DFT results

Formula & Symmetry & System & Method & Remark & Result & measured \\
\hline
Hg$_2$Cd$_2$S$_3$Te & P4mm, no. 99 & - & DFT (PBEsol) & - & volume 23.2 Å³/atom & - \\
C$_{12}$H$_{12}$N$_2$Te$_2$ & P$\bar{1}$, no. 2 & P = 4 GPa & rVV10 & doubtful: the cell isn't fully relaxed & volume 9.5 Å³/atom & C12H12N2Te2 (P-1) at ambient pressure: volume 11.63 Å³/atom (93 K, diffraction) \\
TaMo & C2/m, no. 12 & - & DFT (PBEsol) & - & bulk modulus 245 GPa & - \\
LaCuP & P63/mmc & - & DFT (PBEsol) & - & density of states within about 0.2 eV of the Fermi level 0.780 states/eV per atom; shear modulus (Hill average) 68.13 GPa; Young's modulus (Hill average) 168.6 GPa; elastic constant C11 213.1 GPa; elastic constant C12 67.58 GPa; elastic constant C13 63.05 GPa & - \\
PdCu$_3$Au & Cm, no. 8 & P = 4 GPa & PET-OMat-S (machine-learned potential) & - & volume 13.5 Å³/atom & - \\
Li4MgP2 & R-3m & - & MACE-MPA-0 (machine-learned potential) & - & lowest optical phonon at the zone centre (negative if imaginary) 66.84 cm⁻¹ & - \\
β-divanadium pentoxide & P2$_1$/m, no. 11 & - & HSE06+D3(BJ) & - & calculated band gap 2.83 eV & V2O5 (Pmmn): band gap 2.2 eV \\
CrSCl (chromium thiochloride) & Pmmn, no. 59 & - & evGW@r2SCAN & doubtful & calculated band gap 2.58 eV & - \\
Hg$_4$Zn$_4$S$_7$Se & P3m1, no. 156 & - & r2SCAN+rVV10 & - & density 6.221 g/cm³; mean distance to the nearest neighbour 2.402 Å; lattice constant a 3.978 Å; lattice constant c 26.63 Å; mean distance from the Hg site to its 3 nearest neighbours 2.528 Å & - \\
Pb$_3$SnTe$_4$ & C2/m, no. 12 & biaxially strained by -1% in the (001) plane & TASK & - & calculated smallest direct gap 1.305 eV & - \\
Rb$_4$HfSe$_4$ & I$\bar{4}$2m, no. 121 & biaxially strained by +2.25% in the (001) plane & DFT (r2SCAN) & - & energy relative to the unstrained cell 3.687 meV/atom; mean in-plane stress, positive in tension 0.531 GPa & - \\
Co$_2$Pt$_4$AuCu & P4mm, no. 99 & - & DFT (PBEsol) & without LO-TO splitting & top optical phonon 264 cm-1 & - \\
PdS (palladium monosulfide) & P6$_3$/mmc, no. 194 & biaxially strained by -2% in the (0001) plane & DFT (PBEsol) & doubtful & mean Fermi velocity 3.359 10⁵ m/s & - \\
Fe$_3$Co$_3$Pt$_2$ & Pmm2, no. 25 & - & DFT (r2SCAN) & doubtful: it includes the strain energy of another functional's geometry & energy of formation -0.08 eV/atom & - \\
CrNi$_6$Bi & P4/mmm, no. 123 & - & MACE-MPA-0 (machine-learned potential) & - & energy of formation 0.09 eV/atom & - \\
FeCo$_6$Ga$_3$ & P2$_1$/m, no. 11 & +3% axial strain along [100] at fixed cross-section & DFT (PBEsol) & - & net moment 0.94 μB/atom & - \\
Ag$_2$HgPbS$_2$Te$_2$ & Aem2, no. 39 & - & PET-OMat-S (machine-learned potential) & - & bulk modulus 39 GPa & - \\
TaMo2 & Fd-3m & on the lattice of TaV2 & MS-B86bl & - & density of states within about 0.2 eV of the Fermi level 1.059 states/eV per atom & - \\
BaSP$_2$O$_8$ & C2/m, no. 12 & - & MS0 & - & calculated band gap 2.68 eV & - \\
Ti$_2$Co & I4/mmm, no. 139 & uniaxial strain ε = +2.4% along [110] & LDA (VWN) & - & net moment 0.00 μB/atom & - \\
MnPt$_2$Al & Cmmm, no. 65 & biaxially strained by +1% in the (010) plane & rVV10 & not the ground state; doubtful & magnetocrystalline anisotropy (positive for an easy axis) -0.257 meV/atom; magnetocrystalline anisotropy per volume (positive for an easy axis) -2.712 MJ/m³ & - \\
Kr (krypton) & Fm$\bar{3}$m, no. 225 & P = 3 GPa & revTPSS & - & mean electron mass 0.40 m_e & Kr (solid, Fm-3m) at ambient pressure: electron mass 0.5 m_e (from Wannier series of methyl iodide impurity, impurity absorption spectra) \\
Fe$_3$Pd$_5$ & P4/mmm, no. 123 & - & DFT (PBEsol) & - & density of states within about 0.2 eV of the Fermi level 0.692 states/eV per atom; spin polarisation near the Fermi level -53.96 %; largest spin moment on one atom 3.003 μB & - \\
Ca$_4$Au$_2$O & P2$_1$/m, no. 11 & - & MS-B86bl & - & calculated band gap 0.00 eV & - \\